Computed values

Formula & Symmetry & Case & measured & Theory & Mean atomic volume [Å3/atom] \\
\hline
ScAlSb2 & P4/mmm, tetragonal & - & - & SevenNet-l3i5 (machine-learned potential) & 25.3 \\
ordered Mo0.5W0.5S2 & P-6m2, hexagonal & - & - & PBE+D3(BJ) & 17.3 \\
B20 NiSi & P213 & +3% uniaxial strain along [110] & unstrained NiSi (Pnma): volume 12.09 Å³/atom (diffraction) & AM05 & 11.1 \\
LaNi2Ge2 & I4/mmm, tetragonal & - & - & PBEsol & 16.9 \\
ordered Sr0.5Ca0.5SnO3 & Fm-3m, cubic & pressure: 2.5 GPa & - & rigid-ion Morse (force field) & 13.0 \\
RuIn3 & P42/mnm & -1.5% uniaxial strain along [001] & - & PBEsol & 21.9 \\
LaYO3 & P3m1, trigonal & uniaxially strained by -0.75% along [0001] & - & PET-OMAD-S+D3(BJ) (machine-learned potential) & 14.5 \\
ZrTiSi2 & Pmn21 & at 2.5 GPa & - & PBE & 16.1 \\